1. GaBP₂ [P4̄m2], biaxially strained by -0.5% in the (001) plane: GGA-PBEsol bulk modulus 121 GPa
2. ZrSiC2 [P3m1]: MACE-MPA-0 (machine-learned potential) bulk modulus 145 GPa
3. YRh₃Ga [Pm3̄m]: GGA-PBEsol bulk modulus 140 GPa
4. Ir₃Pd [Pm3̄m]: PET-OMAD-S (machine-learned potential) bulk modulus 329 GPa
5. B₂NP [P4̄m2]: PET-OMAD-S (machine-learned potential) bulk modulus 223 GPa
6. CuAgAl₂S₄ [I4̄]: GGA-PBEsol bulk modulus 83 GPa
7. ScInYN₃ [P3m1]: PET-OMAD-S (machine-learned potential) bulk modulus 176 GPa
8. InGa₂N₃ [I4̄m2]: GGA-PBEsol bulk modulus 167 GPa
9. wurtzite ZnS [P63mc], started as wurtzite: PET-OMAD-S (machine-learned potential) bulk modulus 75 GPa; vs observed: bulk modulus 76 GPa (single crystal)
10. Rb₃NaBr₄ [Pm3̄m]: DFT-LDA bulk modulus 19 GPa
11. dolomite CaMgC2O6 [R-3], at 12 GPa: GGA-PBEsol bulk modulus 151 GPa; vs observed: CaMgC2O6 (dolomite, R-3) at ambient pressure: bulk modulus 94.9 GPa (single crystal, 298 K, adiabatic)
12. B1 SrSe: GGA-PBEsol bulk modulus 45 GPa; vs observed: bulk modulus 45.2 GPa (powder)
13. body-centered cubic Nb, under 8 GPa pressure: PET-OMAD-S (machine-learned potential) bulk modulus 176 GPa; vs observed: Nb (Im-3m) at ambient pressure: bulk modulus 173.03 GPa (low-temperature limit)
14. Li₃Cu [Pm3̄m]: GGA-PBEsol bulk modulus 28 GPa
15. zircon-type LuPO₄, under 12 GPa pressure: GGA-PBEsol bulk modulus 218 GPa; vs observed: LuPO4 (I41/amd) at ambient pressure: bulk modulus 169.3 GPa (Hill average of elastic constants measured by Brillouin scattering)
16. RhPt₃ [Pm3̄m]: PET-OMAD-S (machine-learned potential) bulk modulus 272 GPa
17. LiIrGa2 [Fm-3m], at 3 GPa: PET-OMAD-S (machine-learned potential) bulk modulus 142 GPa
18. antifluorite Na₂O: GGA-PBEsol bulk modulus 49 GPa; vs observed: bulk modulus 55.6 GPa (synchrotron powder X-ray diffraction in a diamond anvil cell)
19. rock-salt LaSb: GGA-PBE bulk modulus 52 GPa; vs observed: bulk modulus 71.5 GPa
20. KScTe₂ [R3̄m]: DFT-LDA bulk modulus 37 GPa
21. CaGaGeH [P3m1]: GGA-PBEsol bulk modulus 56 GPa
22. Co₂ZrSi₂ [I4/mmm], under 15 GPa pressure: GGA-PBEsol bulk modulus 263 GPa
23. ScGaN2 [P3m1], on the lattice of ScInN2: GGA-PBE bulk modulus 82 GPa
24. Ti₄C₃N [Pm3̄m]: DFT-LDA bulk modulus 294 GPa
25. wurtzite ZnO, ε_[0001] = +1.5%, uniaxial: GGA-PBEsol bulk modulus 143 GPa; vs observed: unstrained ZnO (hexagonal, P63mc): bulk modulus 143 GPa (293 K, polycrystal average from single-crystal data)
26. GaAlN2 [R3m], -0.5% uniaxial strain along [1-100]: GGA-PBEsol bulk modulus 197 GPa
27. ScSe [P6₃/mmc], fixed ScTe cell: PET-OMAD-S (machine-learned potential) bulk modulus 30 GPa
28. BN [F4̄3m]: PET-OMAD-S (machine-learned potential) bulk modulus 364 GPa; vs observed: bulk modulus 398.6 GPa (c-BN)
29. B1 MgS, under 10 GPa pressure: PET-OMAD-S (machine-learned potential) bulk modulus 101 GPa; vs observed: MgS (Fm-3m): bulk modulus 78.9 GPa (powder, high-pressure equation of state)
30. body-centered cubic Na: PET-OMAD-S (machine-learned potential) bulk modulus 8 GPa; vs observed: bulk modulus 6.8 GPa (experimental value quoted from Kittel's table)
31. Ti₂VB₆ [R3̄m]: DFT-LDA bulk modulus 288 GPa
32. 2H-ScCuO2 [P63/mmc]: PET-OMAD-S (machine-learned potential) bulk modulus 143 GPa